Simulation summary

Crystal & Space group & System & Method & Remark & Result & experimental value \\
\hline
Sr₃MnTi₂O₉ (01-12) surface & P-3m1, trigonal & - & r²SCAN+U & - & adsorption energy E_ads of CO on a surface metal or metalloid cation -0.37 eV & - \\
pyrochlore Mn₂In₂O₇ & - & - & r²SCAN+U & - & B0 219 GPa & bulk modulus 240 GPa (powder, high-pressure X-ray diffraction) \\
PdAu & R-3m & - & DFT-r2SCAN & - & net spin moment 0.00 Bohr magnetons per atom & - \\
Pd₃Ge & I4/mcm, tetragonal & - & DFT-r2SCAN & - & shear modulus μ 48 GPa; E-modulus 131 GPa & - \\
In24RhSi23O72 & C2 & - & DFT-r2SCAN & - & formation energy -2.31 eV/atom & - \\
CdAsS₃ & C2/m, monoclinic & - & r²SCAN+rVV10 & - & density 4.09 g/cm3; decomposition energy (negative if stable) 60 meV per atom; cohesion energy 3.06 eV/atom & - \\
Mg3Te2Se & Cc & - & G₀W₀@r²SCAN (with r²SCAN's spin-orbit coupling added) & - & calculated Eg^dir (G0W0+SOC) 3.85 eV; calculated difference between the direct and fundamental band gaps (G0W0+SOC) 0.00 eV & - \\
Ti5CuSb3 & P63/mcm & (0001) surface & DFT-r2SCAN & - & specific surface energy 1.43 J/m^2 & - \\
CuHg₂InS₄ (110) surface & Pmn2₁, orthorhombic & - & r²SCAN+rVV10 & - & specific surface energy 0.36 J/m^2 & - \\
Mg2ZnSeS2 & Cmc21 & (110) surface, against: ZnSe & band alignment in G0W0 (on r²SCAN's bands) & - & IP (G0W0) 7.82 eV; EA (G0W0) 3.20 eV; ΔEc relative to ZnSe (G0W0) 0.85 eV; G0W0 hole injection barrier from ZnSe 0.96 eV; limiting energy barrier from ZnSe calculated with one-shot GW 0.85 eV & - \\
Lu₇Ru₂S₂ & Imm2, orthorhombic & - & DFT-r2SCAN & - & formation energy -0.98 eV/atom & - \\
InSn₃Te₄ & P4/mmm, tetragonal & - & the RPA on the rivals' mixture (on r²SCAN's orbitals) & - & energy above the mixture of competing phases (RPA) 26 meV per atom & - \\
AgAsS & Pnma & - & DFT-r2SCAN & - & formation energy -0.12 eV/atom & - \\
HfBi & P4/nmm & scheme: MBD-FI, parts: layers & HSE06+TS (on r²SCAN+rVV10's structures) & - & HSE06 exfoliation energy E_exf with TS dispersion correction 56.0 meV/Å^2 & - \\
Zr₆O & P-31m, trigonal & - & DFT-r2SCAN & - & net spin moment 0.00 Bohr magnetons per atom & - \\
Ac₂InTe & Cmcm, orthorhombic & - & DFT-r2SCAN & - & formation energy -1.21 eV/atom & - \\
Ni₅GeP (101) surface & P4/mmm, tetragonal & no spin & DFT-r2SCAN & - & workfunction 4.26 eV & - \\
Cu₂CdSnTe₄ (110) surface & I-42m, tetragonal & against: Si & HSE06, as a correction to r²SCAN+rVV10 & - & HSE06 ionization potential 5.48 eV; depth of the HSE06 conduction band minimum below the vacuum level 4.79 eV & - \\
TaIrZn & Cmcm & (130) surface & the study of adsorption in the RPA (on RPBE's orbitals and structures) & - & RPA site-preference energy of CO (top minus best other site) 0.00 eV & - \\
MnFeCo₂ (111) surface & Fm-3m, cubic & - & DFT-r2SCAN & - & specific surface energy 2.79 J/m^2 & - \\
Sc₄AlN₃ (10-12) surface & P6₃/mmc, hexagonal & - & DFT-r2SCAN & - & specific surface energy 1.74 J/m^2 & - \\
Ta₂Be₃ (02-23) surface & P-3m1, trigonal & - & DFT-r2SCAN & - & specific surface energy 2.65 J/m^2 & - \\
Y₂AgTl (110) surface & Fm-3m, cubic & - & DFT-r2SCAN & - & E_ads of H₂O (r2SCAN) -1.14 eV; E_ads of NH₃ (r2SCAN) -1.13 eV; E_ads(H₂O) − E_ads(NH₃) (r2SCAN) -0.014 eV & - \\
W4Mo & I4/m & - & DFT-r2SCAN & - & calculated Eg 0.00 eV & - \\
Th₂HTe₃ & Ibam, orthorhombic & - & DFT-r2SCAN & the magnetic order is undecided & net spin moment 0.17 Bohr magnetons per atom & - \\
petzite Ag₃AuTe₂ & - & - & DFT-r2SCAN & - & net spin moment 0.00 Bohr magnetons per atom & - \\
Cu₁₃Ge₂ & P-1, triclinic & point defect Oᵢ & DFT-r2SCAN & - & binding energy of a single interstitial O atom 0.18 eV; V(host + one O atom) − V(host) 13.8 Å3; M_tot(host cell + one O atom) − M_tot(host cell) 0.00 Bohr magnetons & - \\
Y3Sb & P42/n & - & DFT-r2SCAN & the magnetic order is undecided & largest atom-resolved magnetic moment 0.22 Bohr magnetons; spontaneous magnetization 0.00 T; spin polarization ratio at the Fermi energy (absolute value) 0.00 %; E(lowest non-FM order) − E(FM) -1 meV per magnetic atom & - \\
Ba2YMn3O8 & P4/mmm & - & DFT-r2SCAN & the magnetic order is undecided & net spin moment 0.00 Bohr magnetons per atom & - \\
ZnGeTeO₆ (11-22) surface & P-31c, trigonal & - & DFT-r2SCAN & - & specific surface energy 1.03 J/m^2 & - \\
beta-cadmium diphosphide & P4₃2₁2, tetragonal & point defect Na(Cd) & the study of a defect (r²SCAN, against HSE06's band edges) & - & defect formation energy (DFE) with EF at the center of the band gap, under defect-favoring growth conditions 0.85 eV; defect formation energy E_f (most stable site, EF at mid-gap, growth conditions favoring the defect) 0.85 eV & - \\
ErAsSe & Pnma, orthorhombic & - & r²SCAN+rVV10 & - & density 8.30 g/cm3; decomposition energy (negative if stable) -62 meV per atom; electronic density of states at the Fermi level N(EF) 0.01 per eV per atom & - \\